Computed values

rSCAN run on LiAgS (#216) finished: volume = 17.9 Å³ per atom
DFT-r2SCAN run on ordered Mg0.5Cd0.5Se (#115), (001)-plane biaxial strain: -1.2% finished: volume = 27.3 Å³ per atom
DFT-PBEsol run on InAl2P3 (#44) finished: volume = 21.9 Å³ per atom
AM05 run on ordered Ge0.5Si2.5C (#25), under uniaxial strain of +3.6% in the [100] direction finished: volume = 14.9 Å³ per atom
DFT-PBEsol run on CsTlTe (#156) finished: volume = 43.7 Å³ per atom
r2SCAN+D3(BJ) run on ordered As2Te2Se0.5S0.5 (#10) finished: volume = 26.0 Å³ per atom
DFT-PBEsol run on Na2MgSiSe4 (#121) finished: volume = 22.6 Å³ per atom
BEEF-vdW run on BaCu3O4 (#65), (010)-plane biaxial strain: +2% finished: volume = 16.2 Å³ per atom [observed: unstrained BaCu3O4 (Cmmm): volume 14.80 Å³/atom (diffraction)]